How well do first-principles methods describe SrCo2(AsO4)2 (P-1)?

Volume: expt.: 12.70 Å³/atom (diffraction) | calculated: PBE+U 13.48 Å³/atom; r2SCAN+U 12.85 Å³/atom